Calculated properties

PBE predicts that TbTiFe11C in Imm2 has an E_f of -0.09 eV/atom.
r²SCAN predicts that PbTi2HfO6 in R32 has a D(E) averaged from about 0.2 eV below to about 0.2 eV above EF of 0.315 states/eV per atom, a spin polarization near EF of 91.51 % and a highest spin magnetic moment among all atomic sites of 0.816 μ_B.
SevenNet-l3i5 (machine-learned potential) gives lanthanum lutetium oxide in P3m1 (ε_[0001] = +1%, uniaxial) an atomic volume of 14.8 Å3/atom.
PBE gives Cd5ZnS5Se in P3m1 an electron effective mass of 0.11 m_e.
PBEsol predicts that In2PSb in R3m (+1.6% biaxial strain in the (11-20) plane) has a cell length a of 4.419 Å, a c-axis lattice parameter of 21.92 Å, a D_calc of 5.210 g/cc, a mean nearest-neighbour (NN) spacing of 2.635 Å, a shortest P–X distance (X in the first shell) of 2.567 Å and a first-shell P bond distance (max.) of 2.667 Å.
r²SCAN predicts that TiAgAl in P3m1 has a Voigt–Reuss–Hill shear modulus of 44.76 GPa, a VRH Young's modulus of 118.1 GPa, an elastic constant C11 of 186.1 GPa, an elastic constant C12 of 69.30 GPa, an elastic constant C13 of 65.16 GPa and an elastic constant C33 of 206.3 GPa.
PBE+D4 gives diantimony trioxide in Fdd2 a computed lowest direct bandgap of 3.117 eV. In the lab, Sb2O3 (Pccn) shows a band gap of 3.32 eV (powder, UV-Vis diffuse reflectance).
revPBE+D3(BJ) gives CsRbGe2Cl6 in Pm (ε_[100] = -1.6%, uniaxial) (remark: doubtful) a hole effective mass mh* harmonically averaged over directions of 1.971 m_e.
r²SCAN predicts that Eu6ZnIn in P-6m2 has a computed band gap of 0.00 eV.
PBE predicts that a nanosheet of argentic fluoride (remark: doubtful) has a cell length a of 4.084 Å and a vertical distance between the top and bottom atoms of 1.778 Å.
SevenNet-l3i5 (machine-learned potential) gives ScYGaN3 in Cm an E_f of -1.17 eV/atom.
PBEsol predicts that InAlNSb in P3m1 (shear strain of +1.5% between the [11-20] and [1-100] directions) has a mean nearest-neighbour (NN) spacing of 2.153 Å, a shortest N–X distance (X in the first shell) of 1.863 Å and a first-shell N bond distance (max.) of 1.863 Å.
PBE predicts that Ti3Sn in Pm-3m (ε_[001] = +1.5%, uniaxial) (remark: without LO-TO splitting) has a top zone-centre optical mode of 243 cm^-1.
PET-OMAD-S (machine-learned potential) gives hexagonal WC in P-6m2 (+3% biaxial strain in the (0001) plane) an atomic volume of 10.8 Å3/atom. When unstrained WC (P-6m2) is measured, the volume is 10.32 Å³/atom (diffraction).
PBEsol gives WPdGe in P4/nmm a computed band gap of 0.00 eV.
r²SCAN predicts that Mn2PBr in Cm (ε_[100] = +1%, uniaxial) has a D(E) averaged from about 0.4 eV below to about 0.4 eV above EF of 0.204 states/eV per atom and a highest spin magnetic moment among all atomic sites of 3.976 μ_B.